Simulation summary

Ti4InSiN2 (P-6m2) | PET-MAD-S 1.6 (machine-learned potential) | stiffness matrix element C44: 122.1 GPa | polycrystalline Poisson's ratio ν (Hill average): 0.225 | polycrystalline longitudinal elastic wave velocity vl: 7.052 km s⁻¹ | S-wave velocity of the polycrystalline material: 4.203 km s⁻¹ | Debye temperature (elastic): 583.5 K
Zn3ScInSe6 (R3) | B3PW91 | computed minimum direct band gap: 2.787 eV
La2CoRu2Ni (C2/m), on the lattice of La2IrRu2Ni | DFT (r2SCAN) | computed band-gap energy: 0.00 eV
SrCF (C2/m), -4.5% biaxial strain in the (001) plane, other dimensions held | GW (G0W0 from HSE06) | computed minimum direct band gap: 6.669 eV
MoCu3S4 (P-43m) | DFT (PBEsol) | lowest Γ-point phonon frequency excluding acoustic modes (imaginary reported as negative): 79.78 cm⁻¹
Rb3TaS4 (I-43m) | DFT (PBEsol) | electron effective mass m*: 0.90 m0
SeOF2 (Pca21) | HSE06+D3 | cell parameter a: 5.564 Å | b-axis length: 7.569 Å | cell length c: 6.254 Å | crystallographic density Dx: 3.353 g/cm^3 | ⟨dNN⟩: 1.672 Å; vs experimental value: a = 5.65, b = 7.46, c = 6.24 Å (diffraction, on the paper's own axes)
Ca3PbH2 (Cmcm) | hybrid DFT (HSE06) | bulk modulus B: 36 GPa
RhGa (P213), -2% biaxial strain in the (001) plane | PET-MAD-S 1.6 (machine-learned potential) | ΔE vs. the undeformed cell: 8.625 meV per atom | average in-plane stress (tensile positive): -5.061 GPa
TiCu3 (Pm-3m), on the lattice of TiPd3 | MACE-MPA-0 (machine-learned potential) | bulk modulus B: 60 GPa
Al4CO4 (Cmc21), -1% uniaxial strain along [100] | HSE06+BSE | power reflection coefficient at 589 nm: 9.792 % | real refractive index (589 nm): 1.911; vs experimental value: unstrained Al4CO4 (orthorhombic): refractive index 2.01 (at 589 nm, greatest principal value)
HfPt3Zn2 (P4/mmm), on the lattice of VPt3Zn2 | DFT (PBEsol) | density of states N(E) averaged over approximately EF ± 0.2 eV: 0.370 states/eV per atom
C20H16Br4FeS8Se8 (P-1), +1% uniaxial strain along [010], other dimensions held | r²SCAN+D3(BJ) | magnetization M: 0.08 μ_B/atom
As (C2/m) | HSE06+D3(BJ) | average volume per atom: 20.1 Å^3/atom; vs experimental value: As (R-3m): volume 21.30 Å³/atom (4 K, diffraction)
TiMoCo3Pt3 (P-4m2), -2.25% biaxial strain in the (001) plane | DFT (PBEsol) | density of states N(E) averaged over approximately EF ± 0.2 eV: 0.941 states/eV per atom | degree of spin polarisation around EF: -40.16 % | largest single-site spin moment (m_max): 1.282 μB | ΔE vs. the undeformed cell: 17.52 meV per atom | average in-plane stress (tensile positive): -9.530 GPa
LaRhPtSi2 (P4/nmm) | vdW-DF2 | density of states N(E) averaged over approximately EF ± 0.2 eV: 0.475 states/eV per atom
6R-TaSe2 | BEEF-vdW | density of states N(E) averaged over approximately EF ± 0.2 eV: 0.632 states/eV per atom
MgPb3S3Se (R3m) | PET-MAD-S 1.6 (machine-learned potential) | stiffness matrix element C44: 40.31 GPa | polycrystalline Poisson's ratio ν (Hill average): 0.294 | polycrystalline longitudinal elastic wave velocity vl: 3.743 km s⁻¹ | S-wave velocity of the polycrystalline material: 2.022 km s⁻¹ | Debye temperature (elastic): 229.7 K
Bi4P2Se3 (P-3m1) | HSE12 | computed band-gap energy: 0.85 eV
TbFe4Au (F-43m) | DFT (PBEsol) | magnetization M: 2.53 μ_B/atom
WRh3 (P63/mmc) | r²SCAN+rVV10 | density of states N(E) averaged over approximately EF ± 0.2 eV: 0.720 states/eV per atom
Sn3Si7 (Cm) | PET-OMat-S (machine-learned potential) | Debye temperature (elastic): 382.9 K
Sc2Pd6B (Fm-3m) | PET-MAD-S 1.6 (machine-learned potential) | average volume per atom: 15.1 Å^3/atom
C20H17ClN2O4 (P1), at 8 GPa | GW (G0W0 from r²SCAN) | computed band-gap energy: 4.91 eV